DFT results

SevenNet-0 (machine-learned potential) predicts that the (10-10) surface of Li5Al4 in P-3m1 (15.4 Å film) has a surface energy γ of 0.77 J/m2.
PBE gives the (11-20) surface of trigonal Al2LiNaS4 in P3m1, #156 (5.8 Å film) a surface energy γ of 0.17 J/m2.
PBEsol predicts that the neutral N vacancy (VN) in hexagonal MoN in P63/mmc, #194 (32-atom cell, Mo-rich) has an energy of formation of 0.50 eV.
PET-MAD-S 1.6 (machine-learned potential) gives the (11-20) surface of LiBiO3 in R-3c (5.5 Å film) a surface energy γ of 1.11 J/m2.
r2SCAN predicts that Sc2PdPtSb2 in P-4m2 has a polycrystalline transverse sound velocity of 2.590 km/s and a ΘD (elastic) of 310.4 K.
PBE+D3 predicts that the (0001) surface of rhombohedral In2O3 (7.3 Å film) has a surface energy γ of 1.25 J/m2.
HSE06 predicts that the neutral Al vacancy (VAl) (site 2 of 4) in monoclinic Al4As4GaSb in Cm, #8 (30-atom cell) has a calculated maximum bandgap in the neighbourhood of the Fermi energy of 0.587 eV, a calculated HOMO-LUMO energy gap ΔEHL of 0.000 eV, a total magnetic moment per cell of 0.998 Bohr magnetons and a maximum local spin moment of 0.085 Bohr magnetons.
PBE gives the neutral O self-interstitial (O_i) in orthorhombic NbO5Ta in Pmm2, #25 (28-atom cell) a total magnetic moment per cell of 2 Bohr magnetons and a maximum local spin moment of 1.209 Bohr magnetons.
PBE gives Bi substituting for Sn in Si2GeSn in P-6m2 (1 in 8) a near-Fermi-level density of states (DOS, window half-width ≈ 0.4 eV) of 0.173 states/eV per atom.
PBE gives monoclinic AgAl6Hf4Zn in C2/m, #12 (remark: doubtful: it includes the strain energy of another functional's geometry) a formation energy from the elements of -0.39 eV/atom.
LDA (VWN) gives CrOCl in Pmmn a calculated VBM–CBM gap of 0.34 eV. In experiments on it, the band gap is 2.8 eV.
PET-OMAD-S (machine-learned potential) gives orthorhombic Ag4BiNa2NbTe8 in Amm2, #38 a highest phonon frequency at q = 0 for the cell used in the calculation of 252.7 cm^-1 and an alloy formation enthalpy from the I-42m parent compounds NaAg2NbTe4 and NaAg2BiTe4 of 5.468 meV atom⁻¹.
r²SCAN+rVV10 gives neutral Ba on the Hf site (BaHf) in rhombohedral BaBiHfSb in R3m, #160 (28-atom cell, from the pure elements) (remark: doubtful: it includes the strain energy of another functional's geometry) an energy of formation of -0.35 eV.
PBE+D3(BJ) predicts that the (11-20) surface of 2H-CSi (6.2 Å film, hydrogen-capped) has a calculated Eg^dir of 3.478 eV. In the lab, bulk CSi (cubic, F-43m) shows a smallest direct gap of 6.0 eV (300 K).
PBE gives hexagonal Ge3Si in P63mc, #186 a mean atomic volume of 22.9 Å³/atom.
PBE predicts that rhombohedral GeSb2SeTe3 in R3m, #160 (remark: doubtful: the gap is so narrow that the bands may be crossed or inverted) has a calculated Eg^dir of 0.156 eV.
r2SCAN predicts that tetragonal BiCuOSe in P4/nmm, #129 has an a-axis lattice constant of 3.922 Å and a cell parameter along the c axis of 9.028 Å. As measured, it has a = 3.929, c = 8.929 Å (powder XRD).
PBE gives the (001) surface of monoclinic Al4Co3 in C2/m, #12 (4.5 Å film) a near-Fermi-level density of states (DOS, window half-width ≈ 0.2 eV) of 1.040 states/eV per atom.
r2SCAN gives tetragonal Al in I4/mmm, #139 a near-Fermi-level density of states (DOS, window half-width ≈ 0.4 eV) of 0.357 states/eV per atom.
r2SCAN gives Au2PbP2 in Cmcm a calculated VBM–CBM gap of 0.00 eV.
LDA gives the (100) surface of tetragonal AuSe2Tl in I-4m2, #119 (3.7 Å film) (remark: doubtful: it includes the strain energy of another functional's geometry) a surface energy γ of 0.35 J/m2.
r2SCAN gives the (101) surface of TiSb2 in I4/mcm (8.7 Å film) a surface energy γ of 0.93 J/m2.
r2SCAN predicts that the (001) surface of orthorhombic Ni2Pt in Immm, #71 (11.6 Å film) has a near-Fermi-level density of states (DOS, window half-width ≈ 0.2 eV) of 1.185 states/eV per atom, a spin polarization ratio near the Fermi energy of -72.39 % and a maximum local spin moment of 1.079 Bohr magnetons.
PBE predicts that PtPdSi2 in Pmn21 (remark: doubtful: it includes the strain energy of another functional's geometry) has a formation energy from the elements of -0.58 eV/atom.